Computed values

| compound | space group | functional | remark | formation energy from the elements [eV per atom] | measured |
|---|---|---|---|---|---|
| B2 ScRh | Pm-3m | PBEsol | - | -1.00 | formation enthalpy = -189 kJ/mol |
| defect chalcopyrite ZnGa2Se4 | I-4 | PBEsol | - | -0.61 | - |
| NaAsSe2 | Pbca | revPBE+D3 | it relaxed far from the starting structure | -0.54 | - |
| monoclinic CuF2 | P21/c | B3LYP | - | -1.92 | formation enthalpy = -542.7 kJ/mol (298 K) |